Computed values

mTASK run on tiemannite (mercury selenide), As substitutional on Hg, 1/16 substitution finished: calculated widest gap near the Fermi level = 0.577 eV, calculated gap between filled and empty levels = 0.000 eV; vs expt.: undoped HgSe (F-43m): band gap = 0.0 eV (zero-gap material)
r2SCAN+D3(BJ) run on Pt5S2Se3Te5 (space group P3m1), Sb substituting for Te (site 4 of 5), 1 in 15 finished: substitution energy = -0.09 eV
rVV10 run on W2Mo3S9Se (space group Cm), sheet, 1 layer finished: energy of formation = -0.82 eV/atom
DFT-r2SCAN run on NpOS(100) surface (space group P4/nmm, No. 129), 3.7-Å-thick slab finished: largest spin moment on one atom = 3.118 μB
TASK run on CdS (space group R3m) finished: calculated band gap = 2.69 eV; vs expt.: CdS (greenockite, P63mc): band gap = 2.4 eV
DFT-r2SCAN run on Pt9Y2Sb (space group P4/mmm, No. 123), Ti substitutional on Y, 1/4 substitution finished: lattice constant a = 4.052 Å, lattice constant c = 12.15 Å, mean distance from the doped site to its 12 nearest neighbours = 2.808 Å, change in volume per atom = -2.058 %
DFT-PBEsol run on Pd3Se (space group I-4, No. 82) finished: volume = 15.4 Å³/atom
rigid-ion Morse (force field) run on barium zincate (space group P3121, No. 152) finished: bulk modulus = 77 GPa
r2SCAN+D3(BJ) run on C40 VSi2 (space group P6222) finished: volume = 12.3 Å³/atom; vs expt.: volume = 12.82 Å³/atom (diffraction)
rVV10 run on AlAsSiS (space group P3m1), sheet, 3 layers (remark: doubtful) finished: ionization energy = 5.79 eV
DFT (LDA) run on Al5PdY3 (space group P31m, No. 157), neutral Pd on the Y site, 27 atoms per supercell finished: density of states within about 0.4 eV of the Fermi level = 0.475 states/eV per atom
r2SCAN+rVV10 run on Ni2SnSb (space group Pmmn), (100) surface, 11.9 Å film finished: work function = 4.73 eV